Simulation summary

L21 GaNi2Sc was studied in r2SCAN, where its density ρ equals 7.18 g cm⁻³, its ΔE vs. competing phases equals 26 meV per atom, its cohesive energy of the solid equals 4.60 eV per atom and its D(E_F) equals 0.57 per eV per atom.
Within Boltzmann equation in r2SCAN+rVV10, ordered ZnSe0.8S0.2 [R3m] is found to have a coherence fraction κ_C/(κ_P + κ_C) at 300 K from r2SCAN BTE calculations of 1.00 %, an anisotropy factor κ_lat(max)/κ_lat(min) at T = 300 K from the BTE with the r2SCAN meta-GGA of 1.17, a lowest directional κ_L at 300 K (r2SCAN, phonon BTE) of 13.65 W/(m K), a mean fractional phonon linewidth at T = 300 K from r²SCAN Boltzmann transport calculations of 1.40 % and an average κ_lat (r2SCAN+vdW, 300 K) of 15.2 W/(m K).
Ti6ON [P-31c] was studied in anisotropic Eliashberg theory in r2SCAN, where its anisotropic Eliashberg T_c (r2SCAN) equals 2.8 K.
Within r2SCAN, NpIr2 intermetallic [Fd-3m] is found to have a density ρ of 19.04 g cm⁻³, a ΔE vs. competing phases of -102 meV per atom, a cohesive energy of the solid of 6.92 eV per atom and a D(E_F) of 1.17 per eV per atom.
CsBa2Bi2O7 [I4mm] was studied in r2SCAN, where its plasma frequency ω_p along a equals 2.94 eV, its plasma frequency ω_p along b equals 2.94 eV and its ω_p,c equals 0.04 eV.
zirconium tin silicide (ZrSnSi) [C2/c] was studied in r2SCAN, where its formation energy equals -0.36 eV per atom.
Within r2SCAN+U, NiTeO4 [P2/c] is found to have a density ρ of 6.39 g cm⁻³ and a ΔE vs. competing phases of 7 meV per atom.
SrBiS2F [P4/nmm] was studied in rev-vdW-DF2, where its mean atomic volume equals 22.9 Å³ per atom. As measured, it has a volume of 22.98 Å³/atom (300 K, diffraction).
Within r2SCAN+DMFT at 600 K, niobium vanadium oxide (NbV2O7) [Pa-3] is found to have a sensitivity of the electrical resistivity to a factor-of-ten decrease in the assumed scattering rate of 65 %.
The (101) facet of Ba3GeO5 [I4/mcm] was studied in r2SCAN, where its ionization potential (IP) equals 4.32 eV.
Within r2SCAN+rVV10, the (001) facet of palladium indium selenide (Pd5InSe) [P4/mmm] is found to have a surface energy of 1.04 J/m^2.
ordered Mg0.5Hg0.5Te [P-4m2] was studied in DD-r2SCANH with spin-orbit coupling, where its calculated energy gap equals 1.37 eV.
Within r2SCAN, the (01-12) surface of Tb2RhAl3 [R-3m] is found to have a surface energy of 1.46 J/m^2.
Within r2SCAN, niobium chromium carbide (Nb2Cr2C3) [C2/m] is found to have a mean atomic volume of 11.1 Å³ per atom.
zinc beryllium oxide (ZnBeO2) [Pna2_1] (temperature: 300) was studied in r2SCAN, where its max. principal κ_L (300 K, BTE, r2SCAN) equals 24.21 W/(m K), its average LTC at 300 K excluding isotope scattering, from r2SCAN Boltzmann transport calculations equals 24.16 W/(m K), its four-phonon contribution to the total scattering rate of heat-carrying phonons at 300 K (BTE, r2SCAN) equals 4.0 %, its Λ at κ_cum/κ_L = 0.5 (r2SCAN phonon BTE, 300 K) equals 193.1 nm, its κ_lat along the a axis at 300 K from the phonon Boltzmann equation in r2SCAN equals 20.71 W/(m K) and its b-axis lattice thermal conductivity at 300 K from the Boltzmann transport equation with r2SCAN equals 24.02 W/(m K).
Within r2SCAN, the (101) surface of Ce3ZrO8 [P4/mmm] is found to have a surface energy of 0.97 J/m^2.